Computed values

Task: estimate the r2SCAN result for Nb₂O₅ [I4/mmm, No. 139].
Answer: calculated smallest direct gap 1.407 eV
In experiments on Nb2O5 (orthorhombic, Pbam), the band gap is 3.5 eV.

Q: What does PBE give for Co₃NiSn₄ [R3, No. 146]?
A: The mean atomic volume is 16.0 Å³ per atom.

Q: What does LDA give for a 2D slab of Bi₂Se₂Te (in-plane strain: +2%, biaxial)?
A: The electron affinity χ is 5.24 eV.

Task: estimate the rev-vdW-DF2 result for Ta2Si3C3Sn2 [R3m].
Answer: electronic DOS in a window of about ±0.2 eV centered on the Fermi energy 0.544 states/eV per atom

Task: estimate the r2SCAN result for Nb₄Zr₂C₃ [C2/m, No. 12].
Answer: calculated density 7.252 g/cm3, nearest-neighbor distance averaged over all atoms 2.210 angstrom, unit-cell parameter a 16.73 angstrom, cell parameter along the b axis 3.170 angstrom, length of lattice vector c 5.099 angstrom and interaxial angle β in the conventional cell 91.72 °

Q: What does HSE06@PBE give for a 2D slab of WSeTe (in-plane strain: +1.2%, biaxial)?
A: The electron affinity χ is 3.44 eV.

Q: What does HSE06@PBE give for a sheet of GaSbSeTe2 (remark: doubtful)?
A: The electron affinity χ is 4.42 eV.

Task: estimate the PBE result for WMoN₂ [P6₃/mmc, No. 194].
Answer: mean atomic volume 10.2 Å³ per atom

Task: estimate the MACE-MPA-0 (machine-learned potential) result for RuIrO₄ [Cmmm, No. 65].
Answer: bulk modulus B 254 GPa

Task: estimate the PBEsol result for BaNCSCl [P2₁/m, No. 11] (+3% [010] uniaxial strain).
Answer: mean atomic volume 22.3 Å³ per atom
Experiment gives unstrained BaNCSCl (P21/m) a volume of 23.32 Å³/atom (diffraction).

Task: estimate the PBE result for PdNi₃Si₄ [R3, No. 146].
Answer: formation energy per atom -0.36 eV per atom

Q: What does PBEsol give for Ge3SnSe2Te2 [Pmmm]?
A: The formation energy per atom is -0.17 eV per atom.

Q: What does PBEsol give for AgCuBr2 [P3m1]?
A: The elastic stiffness coefficient c13 is 39.03 GPa, the elastic stiffness coefficient c33 is 73.49 GPa and the elastic stiffness coefficient c44 is 5.11 GPa.

Q: What does r2SCAN+rVV10 give for Zr2InC MAX phase [P63/mmc] (-1.5% biaxial strain in the (0001) plane)?
A: The calculated E_gap is 0.00 eV.

Task: estimate the LDA result for GeBi₂Sb₂Te₇ [P3̄m1, No. 164] (-3% [112̄0] uniaxial strain).
Answer: mean atomic volume 30.7 Å³ per atom

Q: What does PET-OMat-S (machine-learned potential) give for Co₅Al₂Cu [P3m1, No. 156] (remark: without LO-TO splitting)?
A: The ω_max(Γ) is 367 cm⁻¹.

Q: What does r2SCAN give for WO₃ [Pm3̄m, No. 221] (-4.5% [001] uniaxial strain) (remark: doubtful)?
A: The average electron effective mass is 0.26 m_0.
When unstrained WO3 (P21/c) is measured, the electron mass is 0.9 m_e (298 K, approximate value).

Q: What does PET-OMat-S (machine-learned potential) give for RuMo₃Si₈ [Cmmm, No. 65] (+2% [010] uniaxial strain)?
A: The mean atomic volume is 15.5 Å³ per atom.

Task: estimate the PBE result for La₂MnAlO₆ [P4/mmm, No. 123] (remark: doubtful).
Answer: net magnetic moment μ 0.35 μ_B/atom

Task: estimate the LDA result for TiSnS₄ [I4̄, No. 82] (+3% [001] uniaxial strain).
Answer: lowest zone-center optical phonon frequency (negative if imaginary) 69.35 cm⁻¹

Q: What does PBE+U give for Ba₂Nd₂Fe₄O₁₁ [Cmmm, No. 65]?
A: The mean atomic volume is 13.1 Å³ per atom.
Experiment gives Ba2Nd2Fe4O11 (Pmna) a volume of 12.74 Å³/atom (diffraction).

Q: What does PBEsol+SOC give for a sheet of HfTaS2Te2?
A: The WF is 4.70 eV.

Task: estimate the MACE-MPA-0 (machine-learned potential) result for MnCuP [P6̄2m, No. 189] (remark: without LO-TO splitting).
Answer: ω_max(Γ) 321 cm⁻¹

Task: estimate the LDA result for RuAgO₃ [Fd3̄m, No. 227] (+1.5% [111] uniaxial strain).
Answer: electronic DOS in a window of about ±0.4 eV centered on the Fermi energy 0.770 states/eV per atom, total energy per atom referenced to zero strain 1.529 meV atom⁻¹ and uniaxial stress σ (positive in tension) 2.988 GPa

Q: What does PBE+D3(BJ) give for γ-Si3N4 [Fd-3m] (remark: doubtful: it includes the strain energy of another functional's geometry)?
A: The ΔE (vs. I4̄3d phase) is 5.29 meV atom⁻¹.

Task: estimate the PBEsol result for high quartz (SiO₂) (remark: doubtful).
Answer: m_h* (harmonic average over directions) 2.766 m_0

Q: What does r2SCAN give for ThB₆ [Pm3̄m, No. 221] (+1.6% (001) biaxial strain)?
A: The mean atomic volume is 10.2 Å³ per atom.
Experiment gives unstrained ThB6 (Pm-3m) a volume of 9.94 Å³/atom (diffraction).

Task: estimate the HSE06@PBE result for Zn2CdGa2GeO8 [Cm] (-1% uniaxial strain along [010]).
Answer: calculated smallest direct gap 2.301 eV

Task: estimate the PET-OMAD-S (machine-learned potential) result for Pt₄GeSi₃ [Pmc2₁, No. 26].
Answer: formation energy per atom -0.68 eV per atom

Task: estimate the PBE result for FePd [R-3m].
Answer: electronic DOS in a window of about ±0.2 eV centered on the Fermi energy 0.841 states/eV per atom, Fermi-surface average of v_F 3.894 10⁵ m/s, spin polarization P close to the Fermi level -67.93 % and largest atomic spin magnetic moment 2.929 μB
Experiment gives FePd (CuAuI type, P4/mmm) an ordered moment of 2.85 μB (for Fe).

Q: What does r2SCAN give for HfN [P6₃/mmc, No. 194] (remark: doubtful)?
A: The Fermi-surface average of v_F is 5.138 10⁵ m/s.

Task: estimate the GFN1-xTB (tight binding) result for In₂PAs [Pmm2, No. 25] (+3% (001) biaxial strain).
Answer: total energy per atom referenced to zero strain 8.715 meV atom⁻¹ and mean in-plane stress σ_∥ (positive = tensile) 1.708 GPa